DFT results

| crystal | symmetry | case | functional | remark | result | expt. |
|---|---|---|---|---|---|---|
| Nb5Ni | Cmmm | at 20 GPa | LDA | - | electronic density of states near the Fermi level (within about 0.2 eV) 0.908 states/eV per atom | - |
| Mg3Cu3In | R-3m | - | PBEsol | - | bulk resistivity at room temperature 7.9 μΩ-cm | - |
| Li2O | P42/mnm | +0.75% uniaxial strain along [100] | HSE06+BSE | - | lowest direct exciton binding energy 0.712 eV; lowest bright exciton energy 4.495 eV; 589 nm refractive index with excitonic contributions included 1.887 | unstrained Li2O (Fm-3m): refractive index = 1.644 (at 589 nm, handbook value) |
| CoPtSi4 | P4/mmm | - | BEEF-vdW | - | bulk modulus B 157 GPa | - |
| Zr2V2CN3 | Pm | - | PBEsol | - | bulk modulus B 267 GPa | - |
| ScZrCdZn | P4mm | - | optB86b-vdW | doubtful: it includes the strain energy of another functional's geometry | formation energy per atom -0.28 eV per atom | - |
| FeTeSe | Pmn21 | - | PET-OMat-S (machine-learned potential) | - | formation energy per atom -0.25 eV per atom | - |
| LaAl3 (lanthanum trialuminide) | Pm-3m | - | r²SCAN | - | average volume per atom 21.9 Å3/atom | - |